Calculated properties

BiTeF [P3m1, no. 156], uniaxial strain ∥ [11-20]: -0.8% by LDA (remark: doubtful: it relaxed to a cell whose proportions differ from the given one's by over 8%) => theoretical energy gap 0.85 eV
magnesium germanium nitride [I-42d, no. 122] by GGA-PBEsol => me* 0.23 mₑ
cesium magnesium bromide [P63/mmc, no. 194] by LDA => theoretical energy gap 3.81 eV
MnFe2Sn [Fm-3m] by HLE17 (remark: not the ground state) => net spin moment 1.96 Bohr magnetons per atom; vs experimental value: MnFe2Sn (P63/mmc): saturation moment per atom 1.468 μB (polycrystal, 10 K)
Ag2SiS2Te [Imm2] by PET-OMat-S (machine-learned potential) => B0 48 GPa
TaPt2SSe5 [P3m1], at 1 GPa by r2SCAN+D3(BJ) (remark: without LO-TO splitting) => highest optical phonon frequency at Γ 329 1/cm
ordered Mo0.75W0.25O3 [Cm, no. 8], at 6 GPa by r²SCAN => lowest optical phonon frequency at Γ (imaginary shown as negative) -115.2 1/cm, average high-frequency dielectric constant 5.391, polarization-averaged long-wavelength refractive index 2.322
ordered In0.4Ga0.6P0.4As0.6 [Imm2, no. 44], ε_biax = +2% in the (001) plane, all other strains zero by HSE => average distance from each atom to its closest neighbor 2.495 Å, shortest bond length from Ga to its first coordination sphere 2.446 Å, longest center-to-vertex distance in the Ga coordination polyhedron 2.508 Å